Simulation summary

CaPtGe (space group Imm2) by HSEsol -> volume 19.2 Å³/atom; vs measured: CaPtGe (Pnma): volume = 19.59 Å³/atom (diffraction)
BaIn3Sb (space group I4mm) by PBEsol -> volume 30.8 Å³/atom
diamond-cubic Ge (space group Fd-3m), at 2 GPa by PBEsol -> volume 22.2 Å³/atom; vs measured: Ge (Fd-3m) at ambient pressure: volume = 22.63 Å³/atom (298 K, diffraction)
B8 magnesium oxide by LDA -> volume 9.2 Å³/atom; vs measured: MgO (Fm-3m): volume = 9.33 Å³/atom (298 K, diffraction)
AuAlTe2 (space group I-42d) by PBEsol -> volume 29.5 Å³/atom
HfVS2Te2 (space group P-3m1) by optB88-vdW -> volume 23.2 Å³/atom
BiAlF6 (space group R-3), under 12 GPa by PBEsol+D3 -> volume 11.1 Å³/atom
cesium hexachloroantimonate (space group R-3), under biaxial strain of -1.2% in the (0001) plane by r2SCAN+D3(BJ)-ATM -> volume 29.0 Å³/atom
Zr2SSe3 (space group Pm) by rVV10 -> volume 25.4 Å³/atom
Mo2WB6 (space group R-3m) by HSE06 -> volume 8.7 Å³/atom
MgGa3 (space group Pm-3m) by MACE-MPA-0 (machine-learned potential) -> volume 18.7 Å³/atom
WCo3Al2 (space group P4/mmm), under biaxial strain of -0.75% in the (001) plane by EAM (force field) (remark: doubtful: it relaxed to a cell whose proportions differ from the given one's by over 8%) -> volume 13.9 Å³/atom
WMo2O8 (space group P-3m1) by rVV10 -> volume 15.6 Å³/atom
La4SeO3 (space group Pm-3m) by WC -> volume 20.1 Å³/atom
Cs2LiInF6 (space group P-3m1) by r2SCAN+D3(BJ) -> volume 18.0 Å³/atom
YFe2Ga2C (space group P4/mmm), under biaxial strain of -3% in the (001) plane by PBEsol -> volume 12.7 Å³/atom
SbAsN6 (space group R3) by PET-OMAD-S (machine-learned potential) -> volume 11.7 Å³/atom
Sc2In2GaN5 (space group R3m) by PET-OMAD-S+D3(BJ) (machine-learned potential) -> volume 11.1 Å³/atom
Co2AlGe2 (space group P-3m1) by PBEsol -> volume 13.2 Å³/atom
BaSrAg2As2 (space group P-3m1) by r²SCAN -> volume 26.3 Å³/atom
In3Al2As5 (space group R3m), at 2 GPa by SevenNet-l3i5+D3(BJ) (machine-learned potential) -> volume 25.5 Å³/atom
Sc3Ag2Zn (space group P4/mmm) by r²SCAN -> volume 19.4 Å³/atom
Nb2VC3 (space group P4/mmm) by r²SCAN -> volume 10.6 Å³/atom
AuGaSe2 (space group P42/m) by PBEsol -> volume 29.2 Å³/atom